First-principles data

formula & symmetry & system & experiment & functional & remark & result \\
\hline
NiAuO2 & P63/mmc & - & - & r2SCAN+U & - & (ρλ)_max (worst transport axis) 13.9 ×10⁻¹⁶ Ω m²; transport spin polarisation 65 % \\
orthorhombic OsNaO3 & Pnma, orthorhombic & - & bulk modulus 152 GPa (orthorhombic perovskite, synchrotron XRD compression to 41 GPa) & DFT (r2SCAN) & - & first-order pressure coefficient of the electronic gap -3.4 meV/GPa; computed change in band gap per unit volumetric strain 0.56 eV; computed derivative of the smallest direct gap with respect to ln V 0.14 eV; d ln M/d ln V 0.41; bulk modulus of elasticity 167 GPa \\
tetragonal NbNaO3 & P4/mbm, tetragonal & - & - & DFT (r2SCAN) & - & mean atoms-in-molecules (AIM) basin volume for Na 8.3 Å^3; mean atoms-in-molecules (AIM) basin volume for Nb 8.8 Å^3; mean atoms-in-molecules (AIM) basin volume for O 14.1 Å^3 \\
tetragonal Zn3RhZr4 & P4/mmm, tetragonal & - & - & DFT (r2SCAN) & - & plasma frequency 3.07 eV; r.m.s. Fermi speed 3.74 ×10⁵ m/s; resistivity–mean free path product (ρλ) 20.5 ×10⁻¹⁶ Ω m²; lowest Drude plasma frequency 2.44 eV; highest plasma frequency ω_p in any direction 3.34 eV; resistivity scaling figure of merit ρλ for the best axis 17.9 ×10⁻¹⁶ Ω m² \\
orthorhombic AuEu3 & Pnma, orthorhombic & 151Eu Mössbauer resonance & - & DFT (r2SCAN) & - & mean IS (vs. EuF3) -5.9 mm/s \\
monoclinic AlY2Ge6 & C2/m, monoclinic & - & - & DFT (r2SCAN) & - & V/N 20.2 Å3/atom \\
orthorhombic SnNa2K3As3 & Cmce, orthorhombic & - & - & r2SCAN+rVV10 & - & first-order pressure coefficient of the electronic gap 120 meV/GPa; computed change in band gap per unit volumetric strain -2.81 eV; computed derivative of the smallest direct gap with respect to ln V -2.38 eV; bulk modulus of elasticity 23.4 GPa \\
NaCu2PdCl6 & R-3 & - & - & DFT (r2SCAN) & - & V/N 22.2 Å3/atom \\
trigonal Al2Pt3PdY2 & P3m1, trigonal & - & - & DFT (r2SCAN) & - & bulk modulus B_0 130 GPa \\
tetragonal GeF3 & P42/mcm, tetragonal & - & - & DFT (r2SCAN) & - & m_h (∥ ab) 1.1 mₑ; hole effective mass along [001] 1.4 mₑ \\
C4H6CoO6 & P21/c & - & - & r2SCAN+U+rVV10 & - & elastic shear modulus 15.6 GPa; elastic modulus (E) 33.9 GPa; Poisson's ratio 0.09; density ρ 2.35 g/cm³; bulk modulus of elasticity 10.0 GPa; universal anisotropic index 4.5 \\
orthorhombic Ti2HfSe & Cmcm, orthorhombic & - & - & DFT (r2SCAN) & metallic, and in good metals electrons carry most of the heat & bulk/shear modulus ratio 1.80; longitudinal sound velocity v_L 5.35 km/s; transverse sound velocity 3.02 km/s; average sound speed v_avg 3.36 km/s; Debye temperature θ_D 386 K; minimum phonon thermal conductivity 0.94 W/(m K) \\